First-principles data

1. FeCo2Ni (I-4m2, tetragonal): DFT-LDA bulk modulus 246 GPa
2. HfIrAg (Cmcm, orthorhombic): DFT (PBEsol) bulk modulus 185 GPa
3. Cs3FeO4 (I4/mmm, tetragonal): PET-OMat-S (machine-learned potential) bulk modulus 26 GPa
4. Cs2PdNiH6 (P-3m1): MACE-MPA-0 (machine-learned potential) bulk modulus 32 GPa
5. Ga7PAs4Sb2 (R3m, rhombohedral), on the lattice of In7PAs4Sb2: PET-MAD-S 1.6 (machine-learned potential) bulk modulus 24 GPa
6. LiScHfCoCu2Al3 (Pm, monoclinic): DFT (PBEsol) bulk modulus 103 GPa
7. MnNi6Zn (P4/mmm): SevenNet-l3i5 (machine-learned potential) bulk modulus 167 GPa
8. Co7Pb (I4/mmm): r2SCAN meta-GGA (remark: doubtful) bulk modulus 155 GPa
9. Y4SnTe4 (C2/m, monoclinic): MACE-MPA-0 (machine-learned potential) bulk modulus 34 GPa
10. TaNb2N3 (R32, rhombohedral): r2SCAN meta-GGA bulk modulus 341 GPa
11. AlNi2Cu5 (C2/m, monoclinic): MACE-MPA-0 (machine-learned potential) bulk modulus 143 GPa
12. Sr5Bi2OSe (P4/mmm, tetragonal): DFT (PBEsol) bulk modulus 42 GPa
13. Fe2Li6CuAg (Cm, monoclinic): PET-OMat-S (machine-learned potential) bulk modulus 33 GPa
14. ZrSnS2Se2 (C2/m, monoclinic): r2SCAN+rVV10 bulk modulus 31 GPa
15. AlB2-type MnB2 (P6/mmm): DFT (PBEsol) (remark: not the ground state) bulk modulus 285 GPa; vs expt.: bulk modulus 169.9 GPa (powder, X-ray diffraction in a diamond anvil cell)
16. GeBr2 (P-3m1, trigonal): vdW-DF-C09 bulk modulus 23 GPa